First-principles data

manganese monogermanide [#191] | DFT (r2SCAN) | cell volume per atom 15.2 A^3/atom
Hf-V-Rh compound Hf₂V₃Rh [#166], neutral antisite vanadium on the hafnium sublattice, 24-atom cell | DFT (PBEsol) | N(E) within ~0.4 eV of E_F 0.933 states/eV per atom
Pt-Ag compound Pt₁₃Ag₃ [#38], In_Ag (next to 1 Ag and 11 Pt), 1 in 6 | DFT (r2SCAN) | cell parameter a 7.950 Å | b-axis lattice constant 7.962 Å | c lattice constant 7.899 Å | average of the 12 shortest interatomic distances from the doping site 2.818 Å | atomic volume change ΔΩ/Ω_0 0.403 %
Cr-Pt-Ga compound CrPt₉Ga₂ [#123], Si_Ga, 1 in 8 | DFT (PBEsol) | N(E) within ~0.4 eV of E_F 0.774 states/eV per atom | electron spin polarization in an energy window around E_F 35.08 % | total magnetization of the cell 8.901 μ_B | maximum spin magnetic moment on a single atom 2.537 μ_B
cesium silver copper bromide Cs₂AgCuBr₆ [#139], (100)-oriented surface, 7.4 Å film | DFT (r2SCAN) | calculated band gap 0.77 eV
Ir3Cu4Al3 [P2/m], (100) surface, 16.9 Å film | vdW-DF-C09 | N(E) within ~0.2 eV of E_F 0.468 states/eV per atom
M'-YTaO4 [P2/c] | DFT (LDA) | calculated largest eigenvalue gap in the neighborhood of the Fermi level 4.006 eV | calculated HOMO-LUMO energy gap ΔE_HL 4.006 eV; vs measured: optical gap = 5.1 eV (at an unstated temperature, from absorption and luminescence, on a powder)
Au6In [P4/mmm], Mg substituting for In, 1 in 4 | DFT (PBEsol) | ΔE_sub -1.18 eV
Sr5PtAg2 [P-1], Pd substituting for Pt, 1 in 4 | SevenNet-l3i5 (machine-learned potential) | ΔE_sub 0.66 eV
titanium tantalum antimonide TiTaSb [#139], neutral V_Ti, 30-atom cell | HISS | N(E) within ~0.4 eV of E_F 0.436 states/eV per atom
alpha-germanium telluride [#160] | mBJ | calculated largest eigenvalue gap in the neighborhood of the Fermi level 0.664 eV | calculated HOMO-LUMO energy gap ΔE_HL 0.664 eV; vs measured: band gap = 0.6 eV (distorted rock salt)
zirconium titanium vanadium nitride ZrTi₂VN₄ [#22], neutral Vac_Ti (site 2 of 2), 32-atom cell | r2SCAN+rVV10 | N(E) within ~0.4 eV of E_F 0.320 states/eV per atom | electron spin polarization in an energy window around E_F 4.65 % | total magnetization of the cell 0.763 μ_B | maximum spin magnetic moment on a single atom 1.724 μ_B